Calculated properties

SnNbO4 (#65) | vdW-DF2 | computed band gap 0.0 eV
ordered Zr0.25Ti0.75O2 (#65) | DFT (PBEsol) | volume 11 Å³/atom
GeSe, free-standing 2D crystal, both in-plane lattice constants changed by +0.75% | DFT (PBE) | mean electron mass 0.21 m_e
ScInO3 (R-3c) | r2SCAN meta-GGA | volume 12 Å³/atom
ordered HfSi0.75Ge0.25 (#10) | r2SCAN meta-GGA | energy of formation -0.5 eV/atom
InNi2Sb (#31), [001] axis strained by -4.5%, remaining dimensions unchanged | RPBE | density of states within about 0.2 eV of the Fermi level 0.502 states/eV per atom | energy relative to the unstrained cell 13.12 meV/atom | uniaxial stress, positive in tension -5.594 GPa
GaLi2 (#189) | PET-OMat-S (machine-learned potential) | volume 16 Å³/atom; vs experiment: GaLi2 (Cmcm): volume = 15.83 Å³/atom (diffraction)
Al3Ru3Ni (#8) | DFT (PBEsol) | energy of formation -0.4 eV/atom